First-principles data

- tetragonal Ir5FeSc2B2 (space group #127), Ga_{B} defect, 1 in 8: rMS-RPBEl (remark: doubtful: it includes the strain energy of another functional's geometry) energy of substitution 1.7 eV
- hexagonal WTe2 (tungsten ditelluride) (space group #187), two-dimensional (2D) nanosheet, 2 layers: DFT-HSE06 E_vac − E_CBM 3.5 eV
- K2LiGaAs2 (space group Cmce), Zn substituting for Ga, 1 in 4: vdW-DF2 (remark: doubtful) M_tot per cell 0.346 Bohr magnetons, maximum local spin moment 0.022 Bohr magnetons
- orthorhombic La2PTe (space group #59): PET-OMAD-S (machine-learned potential) elastic-constant Debye temperature TD 222.1 K
- monoclinic ZnTlCl3 (space group #9), neutral V_{Cl} defect (site 1 of 3), 30-atom cell, from the pure elements: DFT-r2SCAN formation energy E_f 3.6 eV
- monoclinic Sc4YN5 (space group #12): DFT-r2SCAN average volume per atom 12 Å^3/atom
- monoclinic Sn2Ge3 (space group #12), B_{Ge} defect (site 2 of 3), 1 in 18: DFT-r2SCAN electronic DOS in a window of about ±0.4 eV centered on the Fermi energy 0.120 states/eV per atom
- orthorhombic TaYN2O (space group #62): HISS+SOC calculated smallest direct gap 2.535 eV [experiment: TaYN2O (alloy, Pnma): band gap 2.1 eV (diffuse reflectance)]
- rhombohedral Pd2V2C (space group #166): PET-MAD-S 1.6 (machine-learned potential) bulk modulus B 184 GPa
- (001)-oriented orthorhombic Ga2RhMg3 surface (space group #71), 7.7 Å film: HISS calculated band gap 0.0 eV
- MoIr3Al2 (space group P4/mmm), (110) surface, 4.1 Å film: DFT-r2SCAN specific surface energy 2.7 J/m2
- monoclinic Pt4S4Se3Te (space group #6), neutral S_{Pt} defect (site 2 of 4), 24-atom cell: r²SCAN+D3(BJ)-ATM electronic DOS in a window of about ±0.4 eV centered on the Fermi energy 0.178 states/eV per atom
- rock-salt titanium nitride, Cr_{Ti} defect, 1 in 16: DFT-HSE06 (remark: doubtful) M_tot per cell 3.079 Bohr magnetons
- (100)-oriented tetragonal Ni2MoSi2 surface (space group #127), 13.4 Å film: DFT (LDA) electronic DOS in a window of about ±0.2 eV centered on the Fermi energy 0.494 states/eV per atom
- (100)-oriented orthorhombic HgMgTe2 surface (space group #31), 9.2 Å film: WC calculated band gap 1.6 eV
- SnGeO3 (space group R-3), sheet, 1 layer: DFT-r2SCAN average electron effective mass 0.94 m_e
- monoclinic Au2Sr2Sb (space group #12), neutral V_{Sb} defect, 30-atom cell: HSEsol electronic DOS in a window of about ±0.4 eV centered on the Fermi energy 0.332 states/eV per atom
- Mg3La4Ag (space group P4/mmm), neutral La vacancy (8-fold site), 32-atom cell, from the pure elements: MACE-MPA-0 (machine-learned potential) formation energy E_f 1.6 eV
- (11-20)-oriented trigonal TlRbS surface (space group #156), 10.7 Å film: BLYP ionisation energy 3.6 eV
- (110)-oriented orthorhombic PtNbSi surface (space group #62), 9.8 Å film: EV93 work function 3.9 eV
- (11-20)-oriented hexagonal InSc2Se surface (space group #194), 3.6 Å film: DFT-r2SCAN specific surface energy 1.0 J/m2
- hexagonal AlTa3C2 (space group #194), Sc_{Ta} defect (3-fold site), 1 in 24: DFT-r2SCAN electronic DOS in a window of about ±0.4 eV centered on the Fermi energy 0.241 states/eV per atom
- tetragonal Ag2PdCa3 (space group #123), Pt_{Pd} defect, 1 in 4: N12 energy of substitution -0.4 eV
- monoclinic Pd3RuSi3Ge (space group #6): DFT-HSE06 (remark: doubtful: it includes the strain energy of another functional's geometry) E_form -0.7 eV/atom
- tetragonal Ta2Si (ditantalum silicide) (space group #140), Be_{Si} defect, 25% Be: AM05 electronic DOS in a window of about ±0.4 eV centered on the Fermi energy 0.508 states/eV per atom
- tetragonal ZnCe2BaS5 (space group #140): DFT-HSE06 (remark: doubtful) calculated largest eigenvalue gap in the neighborhood of the Fermi level 1.593 eV
- (11-20)-oriented rhombohedral AlZnPdBa surface (space group #160), 10.9 Å film: DFT (LDA) work function 3.0 eV
- (110)-oriented filled Re3B-type V3PN surface, 5.9 Å film: DFT-PBEsol electronic DOS in a window of about ±0.2 eV centered on the Fermi energy 0.820 states/eV per atom
- orthorhombic ZnMgSiO4 (space group #26), neutral V_{Si} defect, 28-atom cell: DFT-PBEsol (remark: doubtful: the cell isn't fully relaxed) M_tot per cell 2 Bohr magnetons, maximum local spin moment 0.451 Bohr magnetons
- rhombohedral ZrS2 (zirconium disulfide) (space group #166), two-dimensional (2D) nanosheet, 3 layers: DFT (LDA) cleavage energy Ecl 0.3 J/m2
- (11-20)-oriented rhombohedral CuGdO2 surface (space group #166), 3.6 Å film: DFT-r2SCAN maximum local spin moment 6.870 Bohr magnetons
- YTaN2 (space group R-3m), (10-10) surface, 3.7 Å film: r²SCAN+SOC (remark: doubtful: it includes the strain energy of another functional's geometry) specific surface energy 2.1 J/m2